Calculated properties

crystal	space group	case	functional	remark	result	measured
titanium(III) oxybromide (TiOBr)	No. 59	-	PBE+D3	-	spin moment at the Ti site 0.00 Bohr magnetons	-
hexagonal rhenium diboride	-	-	vdW-DF3-opt2	-	ΔE_f -0.43 eV/atom	-
hcp elemental cadmium	-	-	r2SCAN	-	atomisation energy per atom 1.08 eV/atom	cohesive energy 1.16 eV per atom (hcp, 0 K)
Na2ZnGe2Se6	No. 140	-	MS2	-	ΔE_f -0.66 eV/atom	-
pyrite-type osmium(IV) sulfide	-	-	r2SCAN+D3	-	calculated band gap E_g 0.16 eV	optical gap 2.0 eV (300 K, direct)
fluorite-type lanthanum dihydride	-	-	HSEsol	-	ΔE_f -0.78 eV/atom	formation enthalpy -49.6 kcal/mol (from dissociation pressures)
Re4Si7	No. 8	-	r2SCAN+rVV10	-	atomic volume 13.6 Å³ per atom	-
AlB2-type niobium diboride	No. 191	-	PBE0	-	atomic volume 9.1 Å³ per atom	-
2H-molybdenum(IV) selenide	-	-	PBE	-	ΔE_f -0.68 eV/atom	formation enthalpy -234.2 kJ/mol (powder, 298.15 K, fluorine-combustion calorimetry)
rutile germanium oxide	No. 136	-	PBE0	-	calculated minimum direct band gap 4.55 eV	band gap 4.68 eV (rutile)
rock-salt AgBr	Fm-3m	-	SCAN	without LO-TO splitting	maximum zone-center phonon frequency (no LO-TO splitting) 83 cm-1	highest zone-centre phonon 79 cm⁻¹ (290 K, far-infrared reflection)
CeRhIn5	No. 123	-	r2SCAN, at 300 K with vibrations	-	atomic volume 23.9 Å³ per atom	-
D8m pentamolybdenum trisilicide	-	-	PBE	-	atomic volume 14.4 Å³ per atom	volume 14.17 Å³/atom (diffraction)
silver monoiodide (AgI)	No. 216	-	revPBE+D3	-	ε(0) 6.7	static permittivity 10 (sphalerite)
cubic caesium lead chloride	-	r2SCAN+rVV10 optimized structure	G0W0@r2SCAN	-	calculated band gap E_g 3.84 eV	-
calcium metagermanate perovskite	No. 62	-	vdW-DF2	-	cell parameter a 5.488 Å; cell length b 7.673 Å; cell parameter along the c axis 5.413 Å	a = 5.27, b = 7.447, c = 5.261 Å (single crystal, 295 K, single-crystal X-ray diffraction, on the paper's own axes)